First-principles data

We ran LDA on B2NAs (P-6m2) (remark: doubtful: the cell is unstable against strain in DFT) and found that its bulk modulus is 94 GPa.
When Y2Si3N4O3 (P-421m) is calculated with MACE-MPA-0 (machine-learned potential), the bulk modulus is 167 GPa.
When WCoGe2Si2 (P4/mmm) is calculated with MACE-MPA-0 (machine-learned potential), the bulk modulus is 174 GPa.
When Zn3SSeTe (P3m1, no. 156) is calculated with SevenNet-0 (machine-learned potential), the bulk modulus is 56 GPa.
When CuAu-ordered Ga2PAs is calculated with r2SCAN, the bulk modulus is 84 GPa.
When GaSb is calculated with PBE+D3(BJ), the bulk modulus is 51 GPa. When it is measured, the bulk modulus is 56.1 GPa (4-coordinated).
When MgF2 (P63/mmc) is calculated with PET-OMat-S (machine-learned potential), the bulk modulus is 73 GPa. As measured, MgF2 (rutile, P42/mnm) has a bulk modulus of 99.6 GPa (isothermal, converted from adiabatic, ultrasonic).
When ZrSi3C2Ge2 (P3m1, no. 156) is calculated with PET-OMat-S (machine-learned potential), the bulk modulus is 100 GPa.
When TaW (Imma) is calculated with r2SCAN, the bulk modulus is 251 GPa.
We ran r2SCAN on InGaPSb (R3m, no. 160) and found that its bulk modulus is 60 GPa.
When GaLu3O6 (Cm, no. 8) is calculated with MACE-MPA-0 (machine-learned potential), the bulk modulus is 62 GPa.
When rock-salt NbN is calculated with r2SCAN, the bulk modulus is 325 GPa. Experimentally, it has a bulk modulus of 319 GPa (on a polycrystal).